rocksalt rubidium chloride; DFT (PBEsol); cell volume per atom: 35.0 Å^3/atom [expt.: volume = 35.63 Å³/atom (diffraction)]
Hf3WO8 (space group P1, triclinic); DFT (PBE); average nearest-neighbor distance around W (CN = 7): 2.105 angstrom
BAs (space group P63/mmc), sheet, 1 layer; DFT-LDA; electron affinity: 4.39 eV
TaW2 (space group Fmmm, orthorhombic), Ta_{W}^{×} center, 36-atom cell; r2SCAN meta-GGA; electronic density of states near the Fermi level (within about 0.4 eV): 0.497 states/eV per atom
HfTiS2Se2 (space group P2/m, monoclinic), 2D sheet, 2 layers; DFT (PBEsol); theoretical VBM–CBM gap: 0.00 eV
antimony arsenide (SbAs) (space group R3m, rhombohedral); AM05; theoretical VBM–CBM gap: 0.00 eV [expt.: band gap = 0 eV (metallic, no gap)]
Mg4SnSiO8 (space group F-43m, cubic); rigid-ion Morse (force field); B_0: 149 GPa
InGaO2 (space group R3m, rhombohedral), 2D sheet, 1 layer; PBE+D3(BJ); reciprocal of the direction-averaged inverse hole effective mass: 2.664 m₀
Janus PtSSe (space group P3m1), sheet, 4 layers; PBE+D3(BJ); cleaving energy: 0.75 J/m^2
Si2GeSn (space group P3m1); rSCAN (remark: doubtful); electronic density of states near the Fermi level (within about 0.4 eV): 0.054 states/eV per atom
L10 AuAg (space group P4/mmm, tetragonal), (101) slab, 12.0 Å film; EAM (force field); γ_surf: 0.95 J/m^2
In6N5P (space group P3m1, trigonal), Sn_{In} center (site 1 of 6), 16.7% Sn; DFT (PBE) (remark: doubtful); electronic density of states near the Fermi level (within about 0.4 eV): 0.184 states/eV per atom